Calculated properties

Calculations on a substitutional Sb impurity at the Zn site (SbZn) in AgZn<sub>2</sub>InS<sub>4</sub> (space group I-42m) (site fraction 1/10) with HSE06 yield a calculated widest gap near the Fermi level of 1.176 eV, a calculated gap between filled and empty levels of 0.805 eV, a net spin moment of the cell of 1 μB and a largest spin moment on one atom of 0.330 μB. Experimentally, undoped Ag0.5In0.5ZnS2 (alloy) has an optical gap of 1.95 eV (solid solution of ZnS and AgInS2).
Calculations on Mo<sub>2</sub>As<sub>2</sub>P (space group Cm) with r2SCAN yield a formation energy of -0.4 eV/atom.
Calculations on the (101) face of AgCu<sub>5</sub>Zn<sub>4</sub> (space group P4/mmm) (11.4-Å-thick slab) with r2SCAN yield a work function of 4.2 eV.
With r2SCAN, we obtain for a neutral B interstitial (B<sub>i</sub>) in TiNbC<sub>2</sub> (space group P4/mmm) (32-site supercell) a density of states within about 0.4 eV of the Fermi level of 0.314 states/eV per atom.
Calculations on UCuPO (space group P4/nmm) with PBEsol+U yield a density of states within about 0.4 eV of the Fermi level of 0.076 states/eV per atom, a spin polarisation near the Fermi level of 49.22 % and a largest spin moment on one atom of 1.692 μB. Experimentally, UCuPO (P4/nmm) has an ordered moment of 2.42 μB (for U, 2 K, neutron powder diffraction).
Calculations on a neutral vacancy on the Se sublattice (VSe) (site 4 of 5) in Ga<sub>6</sub>Al<sub>2</sub>Se<sub>5</sub>S<sub>3</sub> (space group P3m1) (48-atom host supercell, chemical potentials taken from the elemental phases) with LDA (remark: doubtful: it includes the strain energy of another functional's geometry) yield a formation energy of 2.8 eV.
With r2SCAN+rVV10, we obtain for Sc<sub>3</sub>Ge<sub>2</sub> (space group R-3) a density of states within about 0.4 eV of the Fermi level of 0.640 states/eV per atom.
With HSEsol, we obtain for Sn4SeS3Te4 (space group Cm) a density of states within about 0.4 eV of the Fermi level of 0.178 states/eV per atom.
With PBEsol+SOC, we obtain for a neutral In vacancy (site 1 of 2) in In2Ga2Al3P7 (space group R3m) (42-atom cell) (remark: doubtful: the moment doesn't fit the electron count, so bands are partly filled on this k-mesh) a net spin moment of the cell of 1.214 μB, a largest spin moment on one atom of 0.286 μB and a largest orbital moment on one atom, in size of 0.002 μB.
With r2SCAN, we obtain for a neutral Lu interstitial (Lu<sub>i</sub>) in B-type lutetium sesquioxide (lutetium-rich, 30 atoms/cell) a formation energy of 6.5 eV.
With PET-OMat-S (machine-learned potential), we obtain for Zr<sub>2</sub>VMnGe<sub>2</sub> (space group P-4m2) a volume of 17 Å³/atom.
Calculations on Zr<sub>4</sub>CoNi<sub>3</sub>Ge<sub>4</sub> (space group I-42m) with r2SCAN yield a density of states within about 0.4 eV of the Fermi level of 0.620 states/eV per atom.